Computed values

trigonal MoTi3S7Se (P3m1), +1.2% uniaxial strain along [11-20]
functional: PBE+D3(BJ)
V/N: 18.4 Å³ per atom

cubic HfCo2 intermetallic (Fd-3m), -1% biaxial strain in the (001) plane
functional: PBEsol
V/N: 12.9 Å³ per atom
measured: unstrained HfCo2 (Fd-3m): volume 13.68 Å³/atom (diffraction)

rhombohedral yttrium gallium aluminum oxide YGaAl2O6 (R3)
functional: SevenNet-0 (machine-learned potential)
V/N: 10.4 Å³ per atom

tetragonal lead titanium tin oxide Pb2TiSnO6 (I4/mmm)
functional: PBE
V/N: 13.3 Å³ per atom

cubic LuHgSn intermetallic (F-43m)
functional: PBEsol
V/N: 26.0 Å³ per atom

wurtzite aluminum nitride
functional: PBE
V/N: 10.6 Å³ per atom
measured: volume 10.43 Å³/atom (diffraction)

monoclinic gallium aluminum oxide Ga3AlO6 (Cm), -1% uniaxial strain along [001]
functional: LDA
V/N: 10.0 Å³ per atom

orthorhombic molybdenum vanadium sulfide Mo3VS8 (Imm2), +1.5% uniaxial strain along [001]
functional: LDA
V/N: 16.7 Å³ per atom

orthorhombic Ag5NiSn2 intermetallic (Pmmn), -1.6% biaxial strain in the (100) plane
functional: PBEsol
V/N: 16.9 Å³ per atom

cubic Ta2MoOs intermetallic (Fm-3m), +1.5% biaxial strain in the (001) plane
functional: SevenNet-l3i5 (machine-learned potential)
V/N: 16.6 Å³ per atom

cubic ZrAg intermetallic (Pm-3m)
functional: EAM (force field)
V/N: 20.2 Å³ per atom
measured: ZrAg (P4/nmm): volume 19.85 Å³/atom (diffraction)

tetragonal Y5Pt2Bi intermetallic (I4/mcm)
functional: PBEsol
V/N: 25.3 Å³ per atom